| Crystal | Symmetry | Case | Functional | Remark | Result | experimental value |
|---|---|---|---|---|---|---|
| K2MoF6 | P-3m1 | - | DFT (r2SCAN) | doubtful: two programs disagree under PBEsol | extinction coefficient at 193 nm 0.145 | - |
| Ti3TaCd2C2 | No. 156 | - | HISS+SOC | - | volume 14.8 Å³ per atom | - |
| C4Br4S3 | P-1 | - | rVV10 | - | density 3.135 g/cm³; mean distance to the nearest neighbour 1.741 Å; lattice constant a 7.676 Å; lattice constant b 8.166 Å; lattice constant c 8.836 Å; mean distance from the Br site to its first shell of neighbours 2.095 Å | - |
| NpAsS | P4/nmm | - | DFT-LDA | - | density of states within about 0.2 eV of the Fermi level 1.794 states/eV per atom; spin polarisation near the Fermi level 86.85 %; largest spin moment on one atom 3.135 μB | - |
| Ta3Si5C8 | P3m1 | - | PET-OMat-S (machine-learned potential) | without LO-TO splitting | highest zone-center phonon 808 cm⁻¹ | - |
| Cu2ZnGeS4 | Ama2 | -1% biaxial strain in the (001) plane | optB88-vdW | - | calculated smallest direct gap 0.409 eV | unstrained Cu2ZnGeS4 (Pmn21): smallest direct gap 2.38 eV (300 K, electrolyte electroreflectance) |
| La5CSe4 | No. 79 | - | SevenNet-0 (machine-learned potential) | - | formation energy -1.66 eV per atom | - |
| SnWS4 | P-4m2 | on the lattice of TiSnS4 | DFT (r2SCAN) | - | mean distance to the nearest neighbour 2.487 Å; mean distance from the W site to its 6 nearest neighbours 2.477 Å | - |
| Co3Ni | No. 194 | -0.8% [1-100] uniaxial strain | DFT (PBEsol) | - | mean transverse strain 0.224 % | - |
| Bi2InSe4Cl | No. 12 | - | hybrid DFT (HSE06) | - | calculated smallest direct gap 2.005 eV | - |
| Nb2Pt2Se5Te3 | P3m1 | - | HSE06+D3(BJ) | doubtful: the average over energy may be far from the value at the Fermi level itself, and can even change the other way | density of states within about 0.4 eV of the Fermi level 0.365 states/eV per atom | - |
| VMn2GaO6 | R3 | +0.8% biaxial strain in the (0001) plane | DFT (r2SCAN) | - | magnetic moment 1.00 μB per atom | - |
| L12 TiCo3 | - | - | DFT (PBEsol) | doubtful | magnetic moment 0.58 μB per atom | - |
| Zn2SiS4 | No. 122 | - | SevenNet-0 (machine-learned potential) | without LO-TO splitting | highest zone-center phonon 495 cm⁻¹ | - |
| RbMgAs | P4/nmm | - | PBEsol+D3(BJ) | - | electron effective mass 0.14 electron masses | - |
| Zn2OS | I-42d | - | DFT (PBEsol) | - | hole mass (harmonic mean over directions) 0.419 m_e | - |
| Ta6Pt7 | No. 166 | - | EAM (force field) | - | shear modulus (Hill average) 45.68 GPa; Young's modulus (Hill average) 126.9 GPa; elastic constant C11 263.3 GPa; elastic constant C12 157.6 GPa; elastic constant C13 152.0 GPa; elastic constant C33 260.5 GPa | - |
| Ba2Pt3CuSn4 | No. 115 | at 0.5 GPa | r2SCAN+SOC | - | density of states within about 0.2 eV of the Fermi level 0.471 states/eV per atom | - |
| CuAgNi2Al2 | Amm2 | - | MACE-MPA-0 (machine-learned potential) | doubtful: it relaxed to a cell whose proportions differ from the given one's by over 8% | volume 13.1 Å³ per atom | - |
| Föppl-structure LiO | - | - | hybrid DFT (HSE06) | - | calculated smallest direct gap 4.623 eV; hole mass (harmonic mean over directions) 3.062 m_e; median energy of the optical transitions 12.86 eV | optical gap 3.0 eV (powder, 295 K, UV/Vis diffuse reflectance) |
| Au2InSn4 | No. 166 | - | DFT (r2SCAN) | - | bulk modulus 64 GPa | - |
| wurtzite CdS | No. 186 | +1% strain along the [1-100] axis, no transverse cell relaxation | mBEEF | - | electron effective mass 0.18 electron masses | unstrained CdS (wurtzite, P63mc): electron mass 0.21 m_e (300 K) |
| RaCr2Bi2 | I4/mmm | at 0.5 GPa | hybrid DFT (HSE06) | - | calculated band gap 0.00 eV | - |
| Pt3Ni | No. 123 | +0.8% [001] uniaxial strain | MS-B86bl | - | volume 14.0 Å³ per atom | - |
| TiGe | No. 65 | at the lattice parameters of TiSi | hybrid DFT (HSE06) | - | calculated band gap 0.00 eV | - |
| Zr2InGe | P4/mmm | - | DFT (r2SCAN) | - | density of states within about 0.2 eV of the Fermi level 0.369 states/eV per atom; mean Fermi velocity 5.921 10⁵ m/s | - |
| ordered Mg0.25Zn0.75CN2 | No. 166 | - | LAK | - | calculated band gap 2.66 eV | - |
| ordered LiTa0.5Nb0.5O3 | No. 146 | - | DFT (PBEsol) | - | formation energy -2.70 eV per atom | - |
| Cu3AgAl4O8 | No. 166 | - | hybrid DFT (HSE06) | - | calculated smallest direct gap 3.274 eV; shear modulus (Hill average) 77.48 GPa; Young's modulus (Hill average) 203.2 GPa; elastic constant C11 308.6 GPa; elastic constant C12 81.80 GPa; elastic constant C13 81.41 GPa | - |
| C11H12FIN4O3 | No. 1 | at 1 GPa | r2SCAN+D3(BJ) | - | electron effective mass 1.71 electron masses | - |
| Al2Ga3P4As | R3m | - | DFT (r2SCAN) | - | volume 20.8 Å³ per atom | - |
| Y5ScSb6 | No. 12 | (001)-plane biaxial strain: +0.75% | DFT (r2SCAN) | - | lattice constant a 7.601 Å; lattice constant b 13.16 Å; lattice constant c 7.511 Å; density 5.728 g/cm³; mean distance to the nearest neighbour 3.050 Å; shortest distance from Sc to its first shell of neighbours 3.019 Å | - |